Simulation summary

* WMoS2Se2 (space group Cm), uniaxial [001] strain of +3.6%: GFN1-xTB (tight binding) (remark: doubtful) effective mass of electrons 0.94 m_0
* MgSnZn2O4 (space group P-42m), +1.6% strain along [001], no Poisson relaxation: PBE+D3 (remark: doubtful) effective mass of electrons 0.51 m_0
* Nb2Mo2CN3 (space group P2/m), uniaxial [010] strain of +1%: PBEsol average DOS within approximately ±0.2 eV of the Fermi level 0.269 states/eV per atom, energy difference ΔE with respect to the unstrained lattice 1.705 meV atom⁻¹, uniaxial stress (tension positive) 5.404 GPa
* Nb2AsP (space group Cm), uniaxial [100] strain of +1.6%: PET-OMAD-S (machine-learned potential) atomic volume 17 Å3/atom
* lanthanum lutetium oxide (space group P3m1), +1.5% strain along [11-20], no Poisson relaxation: PET-OMat-S (machine-learned potential) lowest optical phonon frequency at Γ (imaginary shown as negative) 91.40 cm-1
* B4N3P (space group R-3m): PET-MAD-S 1.6+D3(BJ) (machine-learned potential) atomic volume 11 Å3/atom
* FePtNi2 (space group P-3m1): EAM (force field) B_0 172 GPa
* WS2 (space group Pa-3): LDA (VWN) (remark: doubtful: it includes the strain energy of another functional's geometry) ΔE relative to R3m 650.9 meV atom⁻¹
* Cd3SeTe2 (space group Imm2), +1.2% [010]/[100] shear strain: PET-MAD-S 1.6+D3(BJ) (machine-learned potential) energy difference ΔE with respect to the unstrained lattice 0.091 meV atom⁻¹, σ_shear 0.080 GPa
* Cs2CuGaCl6 (space group P-3m1): PBEsol atomic volume 27 Å3/atom
* MoReS4 (space group P-3m1): rev-vdW-DF2 average DOS within approximately ±0.4 eV of the Fermi level 0.452 states/eV per atom
* Ga3Al2Sb3As2 (space group R3m): AM05 atomic volume 27 Å3/atom
* rutile GeO2 (space group P42/mnm), -3.6% uniaxial strain along [001]: rigid-ion Morse (force field) (remark: without LO-TO splitting) highest phonon wavenumber at q = 0 (without LO–TO splitting) 987 cm-1; vs expt.: unstrained GeO2 (rutile, P42/mnm): highest zone-centre phonon 870 cm⁻¹ (single crystal, nonpolarized backscattering Raman)
* silica (space group Ama2), (100) in-plane biaxial strain of +2%: PBEsol maximum first-shell Si–neighbour separation r_max 1.620 Å, out-of-plane strain normal to (100) -0.129 %
* Y211 (space group Immm): r²SCAN (remark: doubtful: it includes the strain energy of another functional's geometry) E_f -3.0 eV atom⁻¹; vs expt.: BaY2CuO5 (orthorhombic Pnma): formation enthalpy -2660 kJ/mol (298 K, dissolution calorimetry)
* KTiHf2O6 (space group Fm-3m): PBE lowest optical phonon frequency at Γ (imaginary shown as negative) -314.0 cm-1